First-principles data

When hexagonal MoP (uniaxially strained by +1.6% along [1-100]) is calculated with r²SCAN (remark: without LO-TO splitting), the highest Γ-point phonon frequency is 408 1/cm. Experiment gives unstrained MoP (P-6m2) a highest zone-centre phonon of 409 cm⁻¹ (single crystal, Raman at room temperature).
When GaB2P2Sb (P3m1) is calculated with PET-MAD-S 1.6 (machine-learned potential) (remark: without LO-TO splitting), the highest Γ-point phonon frequency is 737 1/cm.
We ran GGA-PBEsol on MgCd2Hg2Te5 (Imm2, orthorhombic) (remark: without LO-TO splitting) and found that its highest Γ-point phonon frequency is 262 1/cm.
We ran SevenNet-0 (machine-learned potential) on ZrTiZn2Cu2In2 (P-4m2, tetragonal) (remark: doubtful: it relaxed to a cell whose proportions differ from the given one's by over 8%; without LO-TO splitting) and found that its highest Γ-point phonon frequency is 214 1/cm.